Simulation summary

Formula; Symmetry; Case; Theory; Computed band gap [eV]; lab value
Ga5AsSb4; I-4m2; on the lattice of In5AsSb4; TASK; 0.00; unstrained GaAs0.2Sb0.8 (alloy, F-43m): band gap 0.68 eV (polycrystal, 300 K, optical)
Al5InAs6; P-31m; -1% [1-100] uniaxial strain; HSE06; 0.00; -
Mg2Ti2Zr; I4/mmm; -; HSE06; 0.00; -
wolframite-type scandium tantalate; -; -2% [010] uniaxial strain; GW (G0W0 from HSE06); 6.48; -
Pb2CdSnSe4; R3m; -; PBE0+SOC; 0.83; -
Ta2TiN3; P6_3/mmc; -; r²SCAN+SOC; 0.00; -
NaLiPbGeS4; I-4; -; PBE0; 3.80; -
La2AgNiSb2; P-6m2; -; LDA; 0.00; -
RbRhS2; R3m; -; PBEsol; 0.99; -
ordered InP0.5Sb0.5; Pmc2_1; -; PBEsol+D3; 0.00; -
Zr3Ir2CuAl3; P-62m; -; r2SCAN; 0.00; -
AgPtSb; F-43m; cell parameters taken from CuPtSb; HSE06; 0.00; -
BaSbO3; R-3; -; SCAN; 1.10; BaSbO3 (breathing-distorted cubic perovskite, Fm-3m): smallest direct gap 2.54 eV (powder, 300 K, diffuse reflectance spectroscopy)
ScZrAu6; P4/mmm; -; HSE12; 0.00; -
Au2Cu; C2/m; -; LDA; 0.00; -
Sn2CdO2Cl2; C2/m; on the lattice of Sn2ZnO2Cl2; HSE06; 2.88; -
InPd; Pm-3m; -; TPSS; 0.00; band gap 0 eV (B2, a metal, no gap)
BeZn3O4; I-42m; -; HSE06; 3.36; -
BaZn; Pm-3m; -; HSE06; 0.00; -
ZnScZr2; P4mm; cell parameters taken from MgScZr2; HSE06; 0.00; -
InSnSb; P6_3mc; -; HSE06; 0.00; -
In3GaP3As; Cm; biaxially strained by +2.4% in the (001) plane, cell otherwise fixed; evGW@r²SCAN; 0.83; -
stannite-type Cu2ZnGeTe4; -; -1.5% [100] uniaxial strain; rSCAN; 0.00; -
Ba2IrO6; Fm-3m; -; r²SCAN+rVV10; 0.00; -